Calculated properties

hcp cadmium / DFT (r2SCAN) / volume per atom: 22.1 Å^3/atom; vs experiment: volume 21.59 Å³/atom (diffraction)
zircon-type europium orthovanadate / optB86b-vdW / volume per atom: 14.1 Å^3/atom
ceria (CeO2) (Fm-3m) / DFT (PBEsol) / volume per atom: 13.1 Å^3/atom; vs experiment: volume 13.18 Å³/atom (298 K, diffraction)
ruthenium diselenide (Pa-3) / r²SCAN+D3 / volume per atom: 17.5 Å^3/atom; vs experiment: volume 17.41 Å³/atom (diffraction)
BaCuTeF (P4/nmm) / vdW-DF-cx / volume per atom: 22.3 Å^3/atom
Cu3Au-type HfRh3 / vdW-DF-cx / volume per atom: 14.8 Å^3/atom; vs experiment: volume 14.96 Å³/atom (diffraction)
Tl2Hg3Te4 (C2/c) / HSEsol / volume per atom: 31.8 Å^3/atom; vs experiment: volume 31.42 Å³/atom (293 K, diffraction)
Rh2FeSn (I4/mmm) / PBE0 / volume per atom: 14.9 Å^3/atom